Crystal; Space group; Case; Functional; Remark; Result; experiment
titanium(IV) oxide (TiO2); P3_121, no. 152; biaxially strained by +3.6% in the (0001) plane; GFN1-xTB (tight binding); -; average volume per atom 17.5 Å3/atom; unstrained TiO2 (P42/mnm): volume = 10.40 Å³/atom (diffraction)
Si6C5Ge; Cm, no. 8; applied [100]–[010] shear of +1.5%; DFT (PBE); -; calculated band gap 0.00 eV; -
In3PAs2; P3m1, no. 156; -; DFT (PBE); -; "lattice parameter along the a axis 4.323 angstrom; lattice parameter c 10.59 angstrom; ρ 5.087 g/cm³; ⟨d_NN⟩ 2.630 angstrom"; -
PbSi3; C2/m, no. 12; at the lattice parameters of SnSi3; DFT (PBE); doubtful; electronic density of states near the Fermi level (within about 0.2 eV) 0.044 states/eV per atom; -
InGaAlAs3; P3m1, no. 156; -; GFN1-xTB (tight binding); -; frequency of the lowest Γ-point optical mode (negative values denote imaginary frequencies) 13.87 cm^-1; -
ZnCo; Pm-3m, no. 221; -; WC; -; "electronic density of states near the Fermi level (within about 0.2 eV) 1.462 states/eV per atom; mean Fermi velocity ⟨v_F⟩ 2.100 10⁵ m/s; DOS spin polarization near E_F -78.64 %; largest on-site spin moment 0.644 μ_B"; -
α-quartz silicon(IV) oxide; P3_121, no. 152; -3% (0001) biaxial strain, out-of-plane dimension fixed; HSE06 hybrid DFT; -; calculated band gap 7.87 eV; unstrained SiO2 (α-quartz, P3121): band gap = 8.9 eV
ordered PbS0.25Se0.75; I4/mmm, no. 139; under uniaxial strain of +1.5% in the [001] direction; GFN1-xTB (tight binding); -; "strain energy per atom 4.969 meV/atom; σ (uniaxial, tension positive) 4.071 GPa"; -
rock salt hafnium(IV) carbide; Fm-3m, no. 225; biaxially strained by -0.5% in the (001) plane; DFT (PBEsol); -; frequency of the lowest Γ-point optical mode (negative values denote imaginary frequencies) 443.2 cm^-1; -
ordered Sn0.25Si0.75O2; C2/m, no. 12; at the lattice parameters of GeSi3O8; WC; -; calculated minimum vertical band gap 4.125 eV; -
LaMn2Ni3; P6/mmm, no. 191; -; DFT (PBEsol); -; calculated band gap 0.00 eV; -
lithium indium ditelluride (LiInTe2); P-4m2, no. 115; -; revPBE; -; average volume per atom 35.0 Å3/atom; -
Ca2TiMnO6; P4/mmm, no. 123; -; DFT (PBE); "not the ground state; doubtful"; "electronic density of states near the Fermi level (within about 0.2 eV) 0.048 states/eV per atom; DOS spin polarization near E_F 95.54 %"; -
germanium(II) telluride (GeTe); -; two-dimensional (2D) nanosheet; DFT (PBE); -; electron affinity (EA) 3.37 eV; -
Ge2BiSb3S8; C222, no. 21; -; DFT (PBEsol); -; average volume per atom 22.9 Å3/atom; -
wurtzite CdTe; P63mc; -; BLYP; -; compression modulus 32 GPa; CdTe (4-coordinated): bulk modulus = 42 GPa
BaBiO2Cl; Cmcm, no. 63; -; r²SCAN+D4; without LO-TO splitting; highest phonon wavenumber at q = 0 (without LO–TO splitting) 566 cm^-1; -
Al4P2AsSb; Cm, no. 8; -; DFT (PBE); -; average distance from the Al site to its 4 nearest neighbors 2.489 angstrom; -
Mn2Zn2Ta2O9; P-3c1; -; PBE+U; -; "lattice parameter along the a axis 5.299 angstrom; lattice parameter c 14.59 angstrom"; -
WCrO6; -; two-dimensional (2D) nanosheet; PBE+U; doubtful; ionization potential 8.97 eV; -
Zn3S2Se; P2/m, no. 10; -; DFT (PBEsol); -; E_form -0.50 eV atom⁻¹; -
HfVO4; P4/mmm, no. 123; at the lattice parameters of HfZrO4; DFT (PBE); -; net spin moment 0.17 μB per atom; -
InAg3Li4S4; P-43m, no. 215; -; DFT-LDA; -; frequency of the lowest Γ-point optical mode (negative values denote imaginary frequencies) 35.33 cm^-1; -
Ge3Si3N8; P-6; -1.2% biaxial strain in the (0001) plane; DFT (PBE); -; calculated minimum vertical band gap 3.447 eV; -
diniobium pentoxide (Nb2O5); Pbam, no. 55; -; HSE06 hybrid DFT; -; calculated band gap 4.01 eV; Nb2O5 (amorphous): band gap = 3.4 eV
Zr2TaN3; P-3m1; -; AM05; doubtful: it includes the strain energy of another functional's geometry; E_form -1.57 eV atom⁻¹; -
GaAlAsSb; R3m, no. 160; biaxially strained by +2% in the (0001) plane; HSE06@PBE; -; calculated band gap 0.68 eV; -
Rb2LiInCl6; P4/mmm; -; DFT (PBEsol); -; compression modulus 22 GPa; -
HfTaNb2C4; P-6m2, no. 187; under uniaxial strain of -0.75% in the [0001] direction; DFT (PBE); -; avg. transverse strain ε_T 0.138 %; -
cobaltous chloride (CoCl2); P-3m1, no. 164; -; r²SCAN+rVV10; -; net spin moment 1.00 μB per atom; -
AgCoAl; R3m, no. 160; -; DFT (PBE); -; net spin moment 0.39 μB per atom; -
In2GaSc2Sb5; Imm2, no. 44; -; DFT (PBE); -; m_e* 0.51 m_0; -